DFT results

| formula | space group | case | experiment | functional | remark | calculated Eg [eV] |
|---|---|---|---|---|---|---|
| monoclinic MnLiI₄ | P2/m | - | - | HSE06 hybrid DFT | - | 0.00 |
| Ti6CoPd | Pm-3 | - | - | HSE12s | - | 0.00 |
| hexagonal In₃O | P6₃22 | - | - | r2SCAN meta-GGA | - | 0.00 |
| tetragonal HfCs₂ClBr₅ | I4mm | - | - | r2SCAN meta-GGA | - | 3.66 |
| Mn3PO7 | R3m | - | - | HSE06 hybrid DFT | doubtful | 0.46 |
| rhombohedral CuScS₂ | R3̄m | - | CuScS2 (P3m1): band gap 2.05 eV (powder, diffuse reflection spectroscopy) | HSE06 hybrid DFT | - | 2.40 |
| trigonal Al₂In₄SbAs₅ | P3m1 | - | - | HSEsol | doubtful: the run may have ended in a false, metastable or unconverged electronic or spin state | 0.18 |
| orthorhombic C₅H₃I₂N | Fmm2 | +1.5% uniaxial strain along [100], other dimensions held | - | HSE06+D3 | - | 4.19 |
| monoclinic C₅H₄Br₂OS₂ | C2/c | at 2 GPa | - | GW (G0W0 from PBE) | - | 3.91 |
| N | P63/mmc | - | N2 (Pa-3): optical gap 8.5 eV (film, 6 K, VUV absorption) | HSE06+D3 | - | 9.23 |
| tetragonal Pd₄Mo₄VTi₃ | I4mm | - | - | HSE12s | - | 0.00 |
| IrPdNi4Ge4Si2 | I4mm | +2.4% biaxial strain in the (100) plane | - | SOGGA | - | 0.00 |
| ScIr2In | Fm-3m | - | - | GW (G0W0 from PBE) | - | 0.00 |
| triclinic C₈H₂₄Cl₂AgN₄O₈ | P1̄ | - | - | HSE06+D3(BJ) | doubtful: the cells may be in different spin or electronic states, so their differences needn't come from the stated change | 0.00 |
| monoclinic Bi₃La₄Te | P2/c | -1% biaxial strain in the (100) plane | - | HISS | - | 0.00 |
| tetragonal AuMoZr₂ | P4/mmm | - | - | HSE06 hybrid DFT | - | 0.00 |
| tetragonal HgBaAsF | P4/nmm | - | - | HSE06 hybrid DFT | - | 0.00 |
| monoclinic ZnMgPb₂Se₄ | Pm | on the lattice of Pb2CdZnSe4 | - | HSE06 hybrid DFT | - | 2.25 |
| B2 plutonium selenide | - | - | - | WC | - | 0.00 |
| rhombohedral LuCsCl₂Br₂ | R3m | at 0.5 GPa | - | HSE06@PBE | - | 5.57 |
| orthorhombic AlCuPt₂ | Pmmm | - | - | HSE06 hybrid DFT | - | 0.00 |
| orthorhombic cyclooctasulfur oxide (S₈O) | Pca2₁ | at 6 GPa | - | r²SCAN+D3(BJ) | - | 2.12 |
| Hf3AlN | Cmcm | - | - | mBEEF | - | 0.00 |
| cubic MnMoAs | P4̄3m | - | - | HSE06 hybrid DFT | - | 0.00 |